In the lab, SnTe (Fm-3m) shows a zone-centre TO phonon of 3.2 meV, or 25.8 cm⁻¹ (rock salt, 4 K). Calculations on rock-salt SnTe in Fm-3m with revPBE (remark: negative for an imaginary frequency, so the structure is unstable in this method) yield a zone-center TO phonon frequency of -55.2 cm-1.
Calculations on Bi5 Cs1 Ti3 in P6/mmm, no. 191 with r²SCAN yield a bulk modulus B of 26 GPa.
With RPBE, we obtain for rhombohedral Sb2Te3 in R-3m (remark: it relaxed far from the starting structure) a calculated smallest direct gap of 0.88 eV.
When Bi12SiO20 (I23) is measured, the volume is 15.63 Å³/atom (diffraction). With optB88-vdW, we obtain for sillenite-type bismuth silicon oxide a mean atomic volume of 16.0 Å^3/atom.
Measurements on Cl1 In1 S4 Sb2 (C2/m) find a band gap of 1.8 eV (UV-vis diffuse reflectance). Calculations on Cl1 In1 S4 Sb2 in C2/m, no. 12 (geometry: r2SCAN-rVV10) with G0W0@r²SCAN yield a calculated smallest direct gap of 2.41 eV.
Experiment gives Ca2InNbO6 (P21/c) a volume of 12.52 Å³/atom (diffraction). Calculations on double perovskite Ca2InNbO6 with HSEsol yield a mean atomic volume of 12.1 Å^3/atom.
Calculations on antifluorite rubidium monoxide in Fm-3m, no. 225 with HSE yield a calculated energy gap of 2.64 eV.
Experimentally, InAs (F-43m) has a longitudinal speed of sound of 4.35 km/s, a transverse speed of sound of 2.35 km/s and a Debye temperature of 249 K (bulk value). Calculations on zinc-blende indium(III) arsenide in F-43m, no. 216 with rVV10 yield a v_L of 3.87 km/s, a transverse acoustic velocity of 2.11 km/s and a Debye temperature of 223 K.
In experiments on Sb2S3 (Pnma), the static permittivity is 15 (stibnite, in the basal plane, 298 K, at 1 kHz). With r²SCAN, we obtain for stibnite antimony sulfide in Pnma, no. 62 a static relative permittivity of 59.9.
In experiments on BaRuO3 (R-3m), a = 5.737, c = 21.593 Å (9-layer polytype, single crystal, 90 K, single-crystal X-ray diffraction). Calculations on 9R-barium ruthenate in R-3m, no. 166 with MS2 yield a unit cell dimension a of 5.758 Å and a c-axis length of 21.478 Å.
As measured, GaAsO4 (P3121) has a C33 of 103.5 GPa (single crystal, Brillouin spectroscopy), a C44 of 30.7 GPa (single crystal, Brillouin spectroscopy) and a C66 of 19.2 GPa (experiment quoted from Cambon et al.). With HSEsol, we obtain for α-quartz-type GaAsO4 in P3121 an elastic stiffness c33 of 91.8 GPa, an elastic stiffness c44 of 29.3 GPa and an elastic stiffness c66 of 16.6 GPa.
As measured, Nd2Te3 (Pnma) has a = 12.186, b = 4.387, c = 11.869 Å (153 K, diffraction, on the paper's own axes). Calculations on Nd2Te3 in Pnma with r²SCAN+D3 yield a unit cell dimension a of 12.287 Å, a length of lattice vector b of 4.409 Å and a c-axis length of 11.975 Å.